Simulation summary

According to PBE, cubic VGe3 [Pm-3n, #223] (under uniaxial strain of -0.75% in the [111] direction) has a mean density of states in a window of roughly ±0.2 eV centred on EF of 0.538 states/eV per atom and a maximum local spin moment of 1.398 μ_B.
According to PBE, orthorhombic Sc2InGaN4 [Pmm2, #25] ((001) in-plane biaxial strain of +1%) has a harmonic average of the effective mass of holes over crystal directions of 0.625 m_e, an elastic strain energy of 2.753 meV atom⁻¹ and an average in-plane stress (tensile positive) of 3.972 GPa.
According to HSEsol, a sheet of SnSe (+1.5% biaxial strain in its plane) has a calculated band gap of 1.5 eV.
At the r2SCAN level, Heusler LiPd2Ge [Fm-3m] shows a mean density of states in a window of roughly ±0.2 eV centred on EF of 0.415 states/eV per atom and an average band velocity magnitude at EF of 7.699 10⁵ m/s.
According to PBE, tetragonal YTi2Si2Sb [P4mm, #99] (under 2 GPa pressure) has a calculated band gap of 0.0 eV.
At the PBE level, rhombohedral AlBAs2 [R3m, #160] (under uniaxial strain of +2.4% in the [1-100] direction) shows an average volume per atom of 19 Å^3/atom.
At the HSEsol level, orthorhombic ZrGeO4 [Cmmm, #65] shows a calculated minimum direct band gap of 2.838 eV.
According to PET-OMat-S (machine-learned potential), hexagonal Ni4InGe [P-6m2, #187] has a formation energy of -0.1 eV per atom.
At the PBEsol level, B2 NiSi [Pm-3m] shows a mean density of states in a window of roughly ±0.2 eV centred on EF of 0.300 states/eV per atom and an average band velocity magnitude at EF of 6.870 10⁵ m/s.
According to PBE, ZrSi3C2Ge2 [P3m1] (at 4 GPa) has an average volume per atom of 15 Å^3/atom.
At the AM05 level, trigonal Zn3SeTe2 [P3m1, #156] shows an average volume per atom of 26 Å^3/atom.
According to PET-OMAD-S (machine-learned potential), trigonal Cd4SSe2Te [P3m1, #156] ((0001) in-plane biaxial strain of -2%) has an average volume per atom of 28 Å^3/atom.
In the lab, HfC (Fm-3m) shows a formation enthalpy of -208 kJ/mol (NaCl-type). According to PET-OMat-S (machine-learned potential), NaCl-type HfC has a formation energy of -1.0 eV per atom.
As measured, KNbO3 (orthorhombic perovskite, Amm2) has a formation enthalpy of -1336 kJ/mol (powder, 298 K, oxide melt solution calorimetry with thermochemical cycle). According to PBE, cubic KNbO3 has a formation energy of -2.5 eV per atom.
At the MACE-MPA-0 (machine-learned potential) level, Ru6PdNiSi4 [Pm] shows a wavenumber of the lowest-lying optical phonon at the Brillouin zone centre (negative if imaginary) of 99.09 1/cm.
At the rev-vdW-DF2 level, In4C2Ge [R3m] (at 2 GPa) shows a unit-cell edge length a of 3.535 Å, a cell parameter along the c axis of 38.84 Å, a ρ of 6.589 g/cc, a ⟨dNN⟩ of 2.418 Å, a smallest first-neighbour distance of carbon of 2.142 Å and a maximum distance from C to its first-shell neighbors of 2.383 Å.